Compound  Space group  Case  lab value  Theory  Remark  Result
monoclinic Ca3Pd2Sn3(0 1 0) surface  C2/m  t_film = 6.9 Å  -  DFT-HSE06  doubtful: it includes the strain energy of another functional's geometry  surface formation energy 1.11 J/m²
hexagonal HfZr3N4  P-6m2  neutral vacancy on the N sublattice (next to 6 Zr), simulation box of 32 atoms  -  DFT-r2SCAN  -  mean outward NN displacement Δr around the defect 0.039 Å; maximum atomic displacement in the host lattice 0.050 Å
tetragonal CoAu5  P4/mmm  -  -  DFT-PBEsol  -  net magnetization 0.29 μB/atom
monoclinic Sr2Cu2HfSe5(0 1 0) surface  C2/m  t_film = 8.0 Å  -  HISS+SOC  -  calculated smallest direct gap 2.529 eV
orthorhombic TiGeTe4  Cmc21  substitutional P on the Te site (site 4 of 4), 1 out of 24  -  r²SCAN+D3(BJ)  -  unit-cell edge length a 3.851 Å; length of lattice vector b 16.01 Å; lattice parameter c 10.84 Å; average distance from the dopant site to its 3 nearest neighbors 2.485 Å; lattice volume change on a per-atom basis -1.303 %
orthorhombic LaSF (lanthanum fluorosulfide)  Pnma  substitutional O on the F site, 1 out of 8  undoped LaSF (P4/nmm): band gap = 2.8 eV (optical absorption edge)  DFT-HSE06  -  calculated maximum gap around the Fermi energy 2.304 eV; calculated electronic gap between occupied and empty levels 1.762 eV; total spin moment per cell 1 μ_B; highest spin magnetic moment among all atomic sites 0.345 μ_B
monoclinic Ga7P5Sb2  Cm  substitutional Zn on the Ga site (site 3 of 7), 1 out of 21  -  r²SCAN+rVV10  -  substitution energy E_sub -0.05 eV
PtTe  P42/mmc  (101) surface, 3.4 Å film  -  HISS+SOC  doubtful: it includes the strain energy of another functional's geometry  surface formation energy 0.82 J/m²
tetragonal Sc2ZnAl  P4/mmm  -  -  DFT-PBEsol  -  elastic constant C13 71.30 GPa; elastic constant C33 108.8 GPa; elastic constant C44 86.88 GPa; Hill-averaged Poisson ratio 0.255; longitudinal sound velocity vl (polycrystalline) 6.003 km s⁻¹; vt (polycrystal) 3.442 km s⁻¹
monoclinic Rb2CdZn2O4(1 1 0) surface  C2/m  t_film = 13.1 Å  -  N12-SX  doubtful: the cells may differ in a second way, such as a distortion that only some of them made, so their differences needn't come from the stated change  calculated smallest direct gap 2.965 eV
monoclinic Ga8As7Sb  Pm  neutral As antisite on the Ga site (site 4 of 8), simulation box of 32 atoms  -  DFT-r2SCAN  -  calculated maximum gap around the Fermi energy 0.278 eV; calculated electronic gap between occupied and empty levels 0.278 eV
tetragonal In5AlSb6  P-4m2  neutral vacancy on the Sb sublattice (site 3 of 3), simulation box of 24 atoms  -  MS0  -  calculated electronic gap between occupied and empty levels 0.000 eV
tetragonal Cs2OsCl5Br  I4mm  -  -  r²SCAN+D3(BJ)-ATM  -  highest spin magnetic moment among all atomic sites 1.313 μ_B
orthorhombic Cs4AgI3  Cmmm  -  -  DFT-HSE06  -  unit-cell edge length a 11.08 Å; length of lattice vector b 15.64 Å; lattice parameter c 5.523 Å
trigonal Sc9NbGe6  P-31m  two widely spaced dopants  -  DFT-PBEsol  doubtful: the average over energy may be far from the value at the Fermi level itself, and can even change the other way  mean density of states in a window of roughly ±0.4 eV centred on EF 0.717 states/eV per atom
trigonal HfNbPtS6  P3m1  neutral Pt antisite on the S site (site 6 of 6), 36-site supercell, all Δμ = 0 relative to the elemental phases  -  DFT (LDA)  doubtful: it includes the strain energy of another functional's geometry  energy of formation 2.71 eV
rhombohedral Rh2Co5Ni  R3m  -  -  SevenNet-0 (machine-learned potential)  -  formation enthalpy 0.04 eV/atom
orthorhombic W2MoReS8  Imm2  substitutional Sb on the W site, 1 out of 4  -  r²SCAN+rVV10  -  unit-cell edge length a 3.287 Å; length of lattice vector b 24.24 Å; lattice parameter c 5.625 Å; average distance from the dopant site to its 6 nearest neighbors 2.534 Å; lattice volume change on a per-atom basis 3.522 %
YbAl3 (ytterbium trialuminide)  -  film, in (311) orientation,, approx. thickness 8 Å, Pb instead of the outermost Al  -  DFT-PBEsol  doubtful  mean density of states in a window of roughly ±0.2 eV centred on EF 1.094 states/eV per atom
In2Al2N3P  P3m1  -  -  DFT-PBEsol  -  formation enthalpy -0.45 eV/atom
tetragonal Rb2TiCl4Br2(1 0 0) surface  I4/mmm  t_film = 3.6 Å  -  r²SCAN+D3(BJ)-ATM  -  ionization potential 6.94 eV
tetragonal Y2ScAlN4  I-4  neutral Sc antisite on the Y site (site 1 of 2), 40-site supercell, all Δμ = 0 relative to the elemental phases  -  DFT-HSE06  doubtful: it includes the strain energy of another functional's geometry  energy of formation -0.34 eV
rhombohedral VSn2Se6  R-3  2D slab, N = 2 layers  -  HSE12s  not the ground state; doubtful  work function φ 5.84 eV
monoclinic Ba2Cu2BiS5(0 1 0) surface  C2/m  t_film = 6.0 Å  -  DFT-PBEsol  -  mean density of states in a window of roughly ±0.2 eV centred on EF 0.519 states/eV per atom